Relaxed structures from a DFT study of Au on Al's site in AlP (F-43m)

They can include metastable forms and reference structures, such as a clean host or a free molecule. Learned potentials proposed many of the starting structures, and made any amorphous part.

A periodic cell (Al26AuP27, charge +1, net moment 1 μB), relaxed in DD-RSH-CAM:
54
Lattice="-8.2175 0 8.2175 0 8.2175 8.2175 -8.2175 8.2175 0" pbc="T T T"
Al -2.747 2.75 0.044
Al -5.453 5.456 0.034
Au -8.212 8.209 0.006
Al -5.476 2.743 2.744
Al -2.741 5.482 2.746
Al -2.756 0.039 2.759
Al -0.036 2.752 2.753
Al -8.187 5.455 2.765
Al -5.459 8.201 2.759
P -4.109 4.115 4.109
P -6.849 6.857 4.115
P -9.587 9.591 4.121
Al -5.459 0.039 5.463
Al -2.741 2.745 5.476
Al -8.179 2.75 5.471
Al -10.943 5.478 5.492
Al -5.473 5.482 5.475
Al -0.032 5.458 5.459
Al -8.216 8.219 5.489
Al -2.752 8.198 5.467
Al -5.479 10.944 5.485
P -6.847 4.127 6.849
P -4.116 6.857 6.85
P -12.313 9.591 6.848
P -9.585 12.32 6.85
P -9.585 6.854 6.851
P -6.849 9.59 6.851
Al -5.465 2.752 8.179
Al -8.217 5.488 8.219
Al -2.76 5.458 8.183
Al -10.947 8.219 8.22
Al -5.485 8.219 8.219
Al -8.216 10.949 8.22
P -9.586 4.126 9.59
P -12.318 6.856 9.588
P -6.849 6.854 9.587
P -15.02 9.636 9.632
P -9.585 9.59 9.587
P -4.119 9.59 9.59
P -12.329 12.321 9.598
P -6.848 12.321 9.588
P -9.642 15.008 9.645
Al -5.488 5.481 10.948
Al -8.217 8.218 10.951
Al -10.95 10.944 10.958
P -9.585 6.858 12.322
P -12.322 9.595 12.331
P -6.848 9.59 12.318
P -15.055 12.322 12.324
P -9.593 12.318 12.337
P -12.324 15.051 12.329
P -9.63 9.639 15.025
P -15.007 15.008 15.012
P -12.315 12.318 15.06
